{"formula": "vanadium(III) nitride (VN)", "sg": "Fm-3m, cubic", "case": "at 9 GPa", "xc": "AM05", "remark": "without LO-TO splitting", "highest Γ-point phonon frequency [cm⁻¹]": 419}
{"formula": "CHgK4S", "sg": "R3m, rhombohedral", "case": "(0001) biaxial strain, ε = +2%", "xc": "PBE", "E_strain [meV per atom]": 3.495, "avg. in-plane stress (+ = tension) [GPa]": 0.881}
{"formula": "chalcopyrite lithium indium ditelluride", "xc": "r²SCAN+D3(BJ)", "K_0 [GPa]": 28}
{"formula": "novgorodovaite (CaCH2O3Cl)", "xc": "r²SCAN", "cell parameter a [Å]": 9.808, "unit-cell parameter b [Å]": 7.329, "lattice constant c [Å]": 6.931, "density ρ [g cm⁻³]": 2.430, "mean nearest-neighbour distance [Å]": 1.414, "cell angle beta (conventional cell) [°]": 131.0, "experiment": "b = 7.38 Å (single crystal, 297 K, single-crystal X-ray diffraction, on the paper's own axes)"}
{"formula": "Sr", "sg": "Fm-3m", "xc": "PBEsol", "mean atomic volume [A^3/atom]": 52, "experiment": "volume 56.32 Å³/atom (diffraction)"}
{"formula": "MoO12Te3", "sg": "R-3, rhombohedral", "case": "(0001) biaxial strain, ε = -0.5%", "xc": "HSE06@PBE", "computed E_gap [eV]": 3.3}
{"formula": "ScGaSb2", "sg": "P3m1", "xc": "PBEsol", "mean atomic volume [A^3/atom]": 32}
{"formula": "AgLu2NaO4", "sg": "I-4m2, tetragonal", "xc": "MACE-MPA-0 (machine-learned potential)", "mean atomic volume [A^3/atom]": 13}